compound	space group	case	method	remark	result	experiment
Ba2ZrTiO6	P4mm	started as Cm	PBE	-	density 5.902 g/cm³; mean distance to the nearest neighbour 2.159 Å; lattice constant a 5.810 Å; lattice constant c 4.249 Å; shortest distance from Ti to another atom 1.804 Å	-
zinc blende gallium monoarsenide	-	-	LDA	-	theoretical band gap 0.4 eV	band gap = 1.42 eV (300 K, bulk)
YTiO3	No. 156	pressurized to 10 GPa	SevenNet-0 (machine-learned potential)	-	volume 11 Å³/atom	YTiO3 (Pnma) at ambient pressure: volume = 11.47 Å³/atom (127 K, diffraction)
MnTe	P63/mmc	+1.5% biaxial strain in the (11-20) plane	PBEsol	-	volume 22 Å³/atom	unstrained MnTe (P63/mmc): volume = 25.08 Å³/atom (diffraction)
FeLiS2	No. 164	-	PBE	-	magnetic moment 0.2 μB/atom	-
Co6NbTa	No. 123	+1% [100] uniaxial strain	MACE-MPA-0 (machine-learned potential)	-	energy relative to the unstrained cell 0.802 meV/atom; uniaxial stress, positive in tension 2.118 GPa	-
Zn4SSe2Te	No. 6	-	PBEsol	doubtful	mean electronic relative permittivity 7.465	-
Ti2TaNbSi4	No. 25	-	PBEsol	-	volume 15 Å³/atom	-
L12 FeNi3	-	-	PBE	-	formation energy -0.1 eV/atom	-
LiBeP	P4/nmm	+1% biaxial strain in the (001) plane	PET-OMAD-S (machine-learned potential)	-	volume 13 Å³/atom	unstrained LiBeP (P4/nmm): volume = 13.15 Å³/atom (diffraction)
InScYN3	No. 164	(0001) in-plane biaxial strain of +2%	PBE	-	volume 13 Å³/atom	-
manganous chloride (MnCl2)	No. 164	same cell size and shape as TiCl2	rVV10	-	theoretical band gap 0.7 eV	-
Zn2Mg3S5	No. 71	-3% axial strain along [010] at fixed cross-section	PBE	-	hole mass (harmonic mean over directions) 0.685 m_e; energy relative to the unstrained cell 7.678 meV/atom; uniaxial stress, positive in tension -4.992 GPa	-
Pt6FeMn	No. 123	(100) in-plane biaxial strain of +1.6%	PBEsol	-	magnetic moment 1.1 μB/atom	-
AlInO3	No. 12	same cell size and shape as InGaO3	PBE	-	mean distance to the nearest neighbour 1.975 Å; mean distance from the Al site to its 6 nearest neighbours 2.033 Å	-
AgYOS	No. 119	-	PBE	-	density 5.540 g/cm³; mean distance to the nearest neighbour 2.490 Å; lattice constant a 5.221 Å; lattice constant c 10.77 Å; mean distance from the Y site to its first shell of neighbours 2.555 Å	-
Cr4ZnCuO8	No. 119	(100) in-plane biaxial strain of +1.2%	MACE-MPA-0 (machine-learned potential)	doubtful	energy relative to the unstrained cell 2.255 meV/atom; mean in-plane stress, positive in tension 2.821 GPa	-
ZrHfSe2Te2	-	freestanding sheet	PBE	doubtful	work function 4.8 eV	-
TiBi2PbO6	No. 155	pressurized to 6 GPa	r2SCAN+rVV10	-	volume 15 Å³/atom	-
InBAs2	No. 160	same cell size and shape as InBP2	r2SCAN	-	density of states within about 0.2 eV of the Fermi level 0.087 states/eV per atom	-
Al4Co	No. 68	-	r2SCAN	-	theoretical band gap 0.0 eV	-
In2SeS	-	freestanding sheet	LDA	-	lattice constant a 3.880 Å; mean distance to the nearest neighbour 2.558 Å; height between the outermost atoms 5.207 Å	-
K2Ni2Nb4O13	C2/m	-	PBE+U	-	formation energy -2.6 eV/atom	-
La2CH	No. 166	-	PBEsol	-	volume 19 Å³/atom	-
manganomanganic oxide (Mn3O4)	No. 43	-2.4% axial strain along [001] at fixed cross-section	PBEsol	doubtful	hole mass (harmonic mean over directions) 2.414 m_e	-
divanadium pentoxide (V2O5)	No. 12	-	PBEsol	-	theoretical smallest direct gap 1.674 eV	V2O5 (Pmmn): smallest direct gap = 2.3 eV (powder, diffuse reflectance)
Sn3HfO8	No. 65	pressurized to 4.5 GPa	PBEsol	-	volume 11 Å³/atom	-
SnBeS2	P4mm	-	rev-vdW-DF2	-	density 3.867 g/cm³; mean distance to the nearest neighbour 2.385 Å; lattice constant a 4.533 Å; lattice constant c 4.010 Å; mean distance from the Be site to its 4 nearest neighbours 2.268 Å	-
Pd3Al7	Im-3m	-	MACE-MPA-0 (machine-learned potential)	-	volume 17 Å³/atom	-
TaNbO5	Pm	-2.25% uniaxial strain along [100]	PBEsol	doubtful	hole mass (harmonic mean over directions) 2.119 m_e	-
GaSc3N4	Pmm2	at 4 GPa	HSE06	-	theoretical smallest direct gap 2.463 eV	-
Ga3PAs2	No. 44	same cell size and shape as In3PAs2	PBEsol	doubtful	shear modulus (Hill average) 30.61 GPa; Young's modulus (Hill average) 61.07 GPa; Poisson's ratio (Hill average) -0.003; longitudinal speed of sound in a polycrystal 3.928 km/s; transverse speed of sound in a polycrystal 2.781 km/s; elastic Debye temperature 298.2 K	-